First-principles data

| crystal | space group | system | measured | method | result |
|---|---|---|---|---|---|
| AuCu<sub>3</sub>Zn<sub>4</sub> | P4/mmm | - | - | AM05 | density of states within about 0.2 eV of the Fermi energy 0.252 states/eV per atom |
| Ag<sub>2</sub>Zn<sub>3</sub> | R-3m | - | - | WC | density of states within about 0.2 eV of the Fermi energy 0.224 states/eV per atom |
| MoTa<sub>4</sub>Ti | C2/m | -1.5% uniaxial strain along [100] | - | AM05 | density of states within about 0.2 eV of the Fermi energy 1.320 states/eV per atom |
| MoRu<sub>2</sub>Zn | Fm-3m | at 10 GPa | - | LDA | density of states within about 0.2 eV of the Fermi energy 0.252 states/eV per atom; average band velocity magnitude at E<sub>F</sub> 5.127 10⁵ m/s |
| Hf<sub>2</sub>N<sub>2</sub>Ta | R-3m | - | - | PBEsol | density of states within about 0.2 eV of the Fermi energy 0.362 states/eV per atom; directionally averaged bare plasma frequency 4.927 eV; unscreened plasma energy in the basal plane 4.036 eV; intraband plasma energy for polarisation parallel to the c axis 6.345 eV; orientationally averaged ρλ figure of merit 12.12 10⁻¹⁶ Ω m²; resistivity–mean free path product in the basal plane 17.09 10⁻¹⁶ Ω m² |
| AgSc<sub>4</sub>Zn | P4/mmm | - | - | TPSS | density of states within about 0.2 eV of the Fermi energy 1.563 states/eV per atom |
| D03 Fe3Ga | Fm-3m | - | ordered moment = 2.5 μB (for Fe) | HSE06 | density of states within about 0.2 eV of the Fermi energy 0.341 states/eV per atom; spin polarisation of the electronic states near the Fermi level -36.19 %; maximum site-projected spin moment 3.215 Bohr magnetons |
| AgAu<sub>2</sub>Pd<sub>2</sub>Sn | P-4m2 | - | - | LDA | density of states within about 0.2 eV of the Fermi energy 0.377 states/eV per atom |
| GeLaNPd | P4/nmm | - | - | r2SCAN | density of states within about 0.2 eV of the Fermi energy 0.395 states/eV per atom |
| Pb<sub>3</sub>PtSr | I4mm | at 5 GPa | - | LDA | density of states within about 0.2 eV of the Fermi energy 0.304 states/eV per atom |
| BaMgPd2Zn2 | P-3m1 | -0.5% biaxial strain in the (11-20) plane | - | WC | density of states within about 0.2 eV of the Fermi energy 0.411 states/eV per atom; energy relative to the unstrained structure 0.292 meV atom⁻¹; mean in-plane normal stress in the tension-positive convention -0.486 GPa |
| Ni2B | I4/mcm | -2.4% uniaxial strain along [001] | - | r2SCAN | density of states within about 0.2 eV of the Fermi energy 0.607 states/eV per atom; energy relative to the unstrained structure 4.847 meV atom⁻¹; uniaxial stress (+ tensile, − compressive) -7.592 GPa |